Computed values

Formula & Space group & Case & experimental value & Method & Remark & Result \\
\hline
BaAg2S2 & No. 141 & - & BaAg2S2 (P-3m1): volume = 23.97 Å³/atom (diffraction) & HSE06 & - & cell volume per atom 27.1 Å^3/atom \\
FeGe2 & I4/mcm & -2.4% uniaxial strain along [001] & unstrained FeGe2 (tetragonal Al2Cu type, I4/mcm): ordered moment = 1.2 μB (for Fe) & TM & - & density of electronic states g(E) within roughly 0.2 eV on either side of the Fermi level 0.388 states/eV per atom; degree of spin polarisation around EF -3.55 %; largest atomic spin magnetic moment 1.444 Bohr magnetons \\
thallium bismuth ditelluride & No. 160 & - & - & HSE06 & - & cell volume per atom 36.0 Å^3/atom \\
L10 NiFe & P4/mmm & -3% uniaxial strain along [100] & - & HSE06 & - & computed bandgap 0.00 eV \\
CaPN & No. 11 & - & - & PBEsol & - & bulk modulus B0 77 GPa \\
Cu2IrZn & No. 123 & - & - & PBEsol & - & density of electronic states g(E) within roughly 0.2 eV on either side of the Fermi level 0.494 states/eV per atom; average band velocity magnitude at EF 4.961 10⁵ m/s \\
MgCu2In2S5 & No. 8 & +1.5% biaxial strain in the (010) plane & - & r²SCAN & - & a-axis lattice constant 20.80 Å; lattice parameter b 3.910 Å; lattice parameter c 5.593 Å; density 4.102 g/cm^3; ⟨dNN⟩ 2.369 Å; shortest In–neighbor distance in the first coordination shell 2.464 Å \\
Ru2Rh & No. 15 & - & - & r²SCAN & - & density of electronic states g(E) within roughly 0.2 eV on either side of the Fermi level 0.851 states/eV per atom; ρ × λ (directional average) 6.661 10⁻¹⁶ Ω m² \\
Mn3Pt & No. 221 & - & - & r²SCAN & doubtful & cell volume per atom 15.2 Å^3/atom \\
CrP & Cmcm & - & - & r2SCAN+rVV10 & - & density of electronic states g(E) within roughly 0.2 eV on either side of the Fermi level 0.846 states/eV per atom; average band velocity magnitude at EF 2.712 10⁵ m/s \\
CsRbSn2F6 & No. 38 & - & - & DD-r2SCANH & - & computed minimum direct energy gap 4.873 eV \\
Fe5MoGe2 & No. 115 & - & - & r²SCAN & doubtful: two programs disagree under PBEsol & mixing enthalpy with respect to Pm-3n Fe3Ge and Pm-3n Mo3Ge 139.5 meV per atom \\